DFT results

YPt₃P (yttrium platinum phosphide) [I4mm] | PBEsol | volume 17.0 A^3/atom
PbSnSSe [R3m] | PBEsol | volume 26.0 A^3/atom
intermetallic Ba₅Ca [Amm2] | PET-OMAD-S (machine-learned potential) | volume 54.8 A^3/atom
BaMgH₄ (barium magnesium hydride) [Cmcm] | PBEsol | volume 12.9 A^3/atom
Ba₂SrReO₆ (barium strontium rhenium oxide) [C2/m] | MACE-MPA-0 (machine-learned potential) | volume 16.3 A^3/atom
YCuS2 [P3m1] | HSE06 | volume 20.5 A^3/atom [lab value: YCuS2 (Pnma): volume = 21.06 Å³/atom (diffraction)]
Ti5TaIn4 [P4/mmm] | PBEsol | volume 18.3 A^3/atom
ScNi2Zn [P4/mmm] | PBEsol | volume 13.3 A^3/atom
Cu₂HgSnS₄ (copper mercury tin sulfide) [Pmn2₁] | PBEsol | volume 20.8 A^3/atom
Nb3PdS6 [R-3] | r2SCAN | volume 18.5 A^3/atom
SrCu₃Si₂ (strontium copper silicide) [P6₃/mmc] | PET-MAD-S 1.6 (machine-learned potential) | volume 16.7 A^3/atom
Hf₂Zr₂SiC₂ [Cmcm] | r2SCAN | volume 15.8 A^3/atom
ZrTiFe₂Ir₂Ga₂ [P4̄m2] | PET-OMat-S (machine-learned potential) | volume 14.3 A^3/atom
TiTa5NiPt [Pmm2] | EAM (force field) | volume 17.3 A^3/atom
intermetallic RhNiCu₄ [P4/mmm] | PET-OMat-S (machine-learned potential) | volume 12.1 A^3/atom
SiGe₇N₁₆ [R3̄] | PET-OMat-S (machine-learned potential) | volume 8.7 A^3/atom
Sc2PSbO8 [Cmmm] | r2SCAN | volume 10.7 A^3/atom
intermetallic Cu₁₀Hg₄AlGa [Cmmm] | r2SCAN | volume 14.2 A^3/atom
RbIO₂F₂ [Pca2₁] | SevenNet-0 (machine-learned potential) | volume 20.1 A^3/atom
AgNCO [P21/m] | rev-vdW-DF2 (remark: doubtful) | volume 15.4 A^3/atom [lab value: volume = 14.89 Å³/atom (diffraction)]
Sc5GeS5 [C2/m] | r2SCAN | volume 19.9 A^3/atom
BaAgCuSeS [C2/m] | MACE-MPA-0 (machine-learned potential) | volume 24.5 A^3/atom
PtSSe [C2/m] | rVV10 | volume 20.6 A^3/atom
NaLiTeF₆ [P312] | LDA | volume 12.4 A^3/atom